DFT results

formula & symmetry & system & theory & calculated band gap [eV] & experiment \\
\hline
rhombohedral Mo$_{3}$Te$_{5}$Se & #146 & - & PBEsol+DMFT & 0.36 & - \\
tetragonal SnSe$_{2}$ (tin diselenide) & #122 & -3% strain applied along the [110] axis & HSE06 & 2.27 & unstrained SnSe2 (phase not stated): band gap = 1.0 eV (single crystal, indirect) \\
InS & R-3m & - & B1WC & 1.59 & InS (Pnnm): band gap = 1.9 eV (single crystal, 300 K, optical measurements) \\
PtSi & Pm-3m & - & rev-vdW-DF2 & 0.00 & PtSi (B31, Pnma): band gap = 0 eV (a metal, no gap) \\
rhombohedral Al$_{2}$B$_{3}$N$_{5}$ & #160 & -1.5% isotropic strain within the (0001) plane & DD-RSH-CAM & 4.71 & - \\
tetragonal Na$_{2}$TlPO$_{4}$ & #121 & - & HSE06 & 4.75 & - \\
rhombohedral In$_{5}$As$_{4}$Sb & #160 & +1.5% strain applied along the [11$\bar{2}$0] axis & HSE06 & 0.00 & - \\
MgLaLuSiO6 & R3 & - & HSE06 & 6.80 & - \\
tetragonal CaRu$_{2}$Al$_{3}$ & #123 & - & HISS & 0.00 & - \\
GaAlIn2SbAs3 & Pmm2 & - & OFR2 & 0.39 & - \\
orthorhombic In$_{4}$GaP$_{3}$Bi$_{2}$ & #44 & - & HSE06 & 0.00 & - \\
tetragonal Ge$_{3}$Si & #115 & - & HSE06 & 0.95 & - \\
tetragonal CsMgAgTe$_{2}$ & #119 & - & r2SCAN+D4 & 2.23 & - \\
cubic Sr$_{6}$SnS$_{8}$ & #225 & lattice fixed to that of Ca$_{6}$SnS$_{8}$ & PBEsol & 0.91 & - \\
monoclinic TiRhAu & #15 & - & rev-vdW-DF2 & 0.00 & - \\
trigonal Hg$_{8}$SSe$_{7}$ & #156 & lattice fixed to that of Cd$_{8}$SSe$_{7}$ & CAM-B3LYP & 2.12 & - \\